crystal & space group & theory & mean atomic volume [A^3/atom] & experiment \\
\hline
Pd2BaSb2 & I4/mmm & r2SCAN+rVV10 & 24.6 & - \\
Cs2S (dicesium sulfide) & P-3m1 & HSE06+D3 & 42.5 & Cs2S (Pnma): volume 39.93 Å³/atom (diffraction) \\